Computed values

Within MACE-MPA-0 (machine-learned potential), Ta5Cr5N12 in P321 is found to have a formation enthalpy of -0.78 eV/atom.
CdZn2Te3 in Cm (Cm order with 44% unlike pairs) was studied in GGA-PBE, where its direction-averaged hole mass mh (harmonic mean) equals 0.184 m_0.
As measured, MoSe2 (P63/mmc) has an electron mass of 0.8 m_e (monolayer). 3R-MoSe2 in R3m was studied in PBE+D3(BJ), where its me* equals 0.55 m_0.
As measured, unstrained ZnS (β, F-43m) has a band gap of 3.6 eV (0 K). Within GGA-PBEsol, zinc-blende ZnS in F-43m (+2% uniaxial strain along [111], other dimensions held) is found to have a calculated min. direct gap of 1.957 eV.
Within HSE06@PBE, a sheet of Ga4SeS3 (-1.6% uniaxial strain in its plane, at right angles to a shortest lattice vector) (remark: doubtful) is found to have an ionisation energy of 6.65 eV.
A two-dimensional structure of GeBi2Se2Te2 was studied in PW91 (remark: doubtful), where its CBM depth below vacuum equals 5.16 eV.
Be2Ta3 in P4/mbm was studied in GGA-PBEsol, where its density of states N(E) averaged over approximately EF ± 0.2 eV equals 0.776 states/eV per atom.
Within r²SCAN, Cd4S2TeSe in Pmm2 (Pm order with 62% unlike pairs) is found to have a density ρ of 5.237 g/cm3 and a mean nearest-neighbour distance of 2.612 Å.
Within GGA-PBE, HgMn3Te4 in P-3m1 (no spin) is found to have a lattice parameter a of 4.039 Å, a unit-cell parameter c of 13.06 Å, a density ρ of 7.883 g/cm3 and a mean nearest-neighbour distance of 2.660 Å.
In the lab, Ag (Fm-3m) shows a bulk modulus of 105 GPa (adiabatic). Within GFN1-xTB (tight binding), 3C-silver is found to have a bulk modulus B of 113 GPa.
Within PBE+D3(BJ), Hf3ZrS7Se in Cm (+2.4% uniaxial strain along [010]) is found to have a direction-averaged hole mass mh (harmonic mean) of 0.612 m_0, a strain-induced change in total energy of 4.909 meV/atom and a tension-positive uniaxial stress of 3.010 GPa.
Within GGA-PBE, CrNi6Al in P4/mmm is found to have a density ρ of 7.989 g/cm3, a mean nearest-neighbour distance of 2.489 Å, a lattice parameter a of 5.021 Å, a unit-cell parameter c of 3.554 Å and a Cr-site bond length averaged over the 12 nearest neighbours of 2.499 Å.
Experimentally, CuS (P63/mmc) has a volume of 16.97 Å³/atom (diffraction). Within GGA-PBEsol, copper(II) sulfide (CuS) in P4_2/mmc is found to have a volume of 17.5 Å3/atom.
As measured, unstrained WO3 (P21/c) has a smallest direct gap of 3.5 eV (direct optical gap, photoelectrochemical). WO3 in Pm-3m (+2.4% biaxial strain in the (001) plane, other dimensions held) was studied in HSE06@PBE, where its calculated min. direct gap equals 3.046 eV.
Within r²SCAN+rVV10, Ag2CoAl in Fm-3m is found to have a density of states N(E) averaged over approximately EF ± 0.2 eV of 1.308 states/eV per atom, an average Fermi velocity of 2.377 10⁵ m/s, a spin polarization near the Fermi level of -78.39 % and a highest spin moment of any atom of 1.740 Bohr magnetons.
Measurements on Cs (Im-3m) find a density of 1.87 g/cm³ (293 K) and a = 6.141 Å (bcc). Cs in Im-3m was studied in GGA-PBE, where its density ρ equals 1.893 g/cm3, its mean nearest-neighbour distance equals 5.330 Å, its lattice parameter a equals 6.155 Å and its Cs-site bond length averaged over the 8 nearest neighbours equals 5.330 Å.